Calculations on Co6Ta7 μ phase with EAM (force field) yield a volume of 15 Å3/atom.

With PBEsol, we obtain for PbY3C [Pm-3m, #221] (ε_biax = -1.6% in the (110) plane) a volume of 22 Å3/atom.

Calculations on GaAlO3 [R3c, #161] with r²SCAN yield a volume of 9 Å3/atom.

With HSE06, we obtain for Mo2W3Ta3 [Cmm2, #35] a volume of 16 Å3/atom.

With PBEsol, we obtain for Pb5Zn3Se4Te4 [Cm, #8] a volume of 33 Å3/atom.

With MACE-MPA-0+D3(BJ) (machine-learned potential), we obtain for Zn2HgS2Te [I-4m2] (at 3 GPa) a volume of 23 Å3/atom.

With PET-OMAD-S (machine-learned potential), we obtain for GaRhV6 [Pm-3, #200] (ε_biax = -1.5% in the (110) plane) a volume of 13 Å3/atom.

Calculations on CoLaGe [P4/nmm, #129] (ε_biax = -1.5% in the (001) plane) with rVV10 yield a volume of 21 Å3/atom. As measured, unstrained CoLaGe (P4/nmm) has a volume of 20.60 Å³/atom (diffraction).

With optPBE-vdW, we obtain for NiSb4Te7 [P-3m1, #164] (at a pressure of 4 GPa) a volume of 28 Å3/atom.

With r²SCAN, we obtain for AuMnO2 [R-3m] a volume of 12 Å3/atom.

With LDA, we obtain for C2H5Cl [P21/c, #14] a volume of 9 Å3/atom. In the lab, C2H5Cl (P21/c) shows a volume of 10.85 Å³/atom (100 K, diffraction).

With PBEsol, we obtain for NbHf5C3 [P31m, #157] a volume of 16 Å3/atom.

With PBEsol, we obtain for Cu3SrSi4O12 [Im-3, #204] a volume of 9 Å3/atom.

With rVV10, we obtain for CF4 phase II (at a pressure of 8 GPa) (remark: doubtful: two programs disagree under rVV10) a volume of 9 Å3/atom. When CF4 (C2/c) at ambient pressure is measured, the volume is 13.28 Å³/atom (diffraction).

Calculations on NbNi3 [P63/mmc] with PET-OMat-S (machine-learned potential) yield a volume of 12 Å3/atom. Measurements on NbNi3 (Pmmn) find a volume of 12.32 Å³/atom (diffraction).

Calculations on NiWO4 [P2/c] with HISS (remark: not the ground state) yield a volume of 11 Å3/atom. In the lab, it shows a volume of 10.65 Å³/atom (diffraction).

Calculations on Mn2GeSe4 [I-42m, #121] (-1.6% uniaxial strain parallel to [001]) with r²SCAN (remark: doubtful: it relaxed to a cell whose proportions differ from the given one's by over 8%) yield a volume of 26 Å3/atom. As measured, unstrained Mn2GeSe4 (Pnma) has a volume of 23.35 Å³/atom (diffraction).

With PET-OMat-S (machine-learned potential), we obtain for NiMn3 [Pm-3n, #223] a volume of 11 Å3/atom.

With HSE06, we obtain for ZnHgMg2S4 [P3m1, #156] a volume of 23 Å3/atom.

With SevenNet-l3i5 (machine-learned potential), we obtain for AlSc4AgSe8 [P-42m, #111] (-2.4% uniaxial strain parallel to [100]) a volume of 30 Å3/atom.

With PBEsol, we obtain for W3Ta2Nb3 [Immm, #71] a volume of 17 Å3/atom.

Calculations on ZnAg2SiSe2Te2 [C2, #5] (-2% uniaxial strain parallel to [100]) with r²SCAN yield a volume of 27 Å3/atom.

Calculations on Ga4Rh2Zr3 [P-6, #174] (at a pressure of 4 GPa) with r2SCAN+SOC yield a volume of 17 Å3/atom.

With PBEsol, we obtain for CuCaF6 [C2/m, #12] a volume of 12 Å3/atom.